Crystal & Space group & Case & Functional & Remark & Result & measured \\
\hline
cadmium silicon diarsenide & Cm & - & r2SCAN & doubtful: it includes the strain energy of another functional's geometry & energy relative to the I-42d order 188.6 meV/atom & - \\
Cs2AgAuS2 & P-6m2 & - & vdW-DF3-opt1 & - & bulk modulus 40 GPa & - \\
monoclinic KO$_3$Cl & - & - & LDA & - & calculated smallest direct gap 5.317 eV & band gap = 8.0 eV (reflection and photoemission yield spectra) \\
tantalum disulphide & R$\bar{3}$m & at p = 1.5 GPa & SCAN & - & density of states within about 0.2 eV of the Fermi level 0.491 states/eV per atom & - \\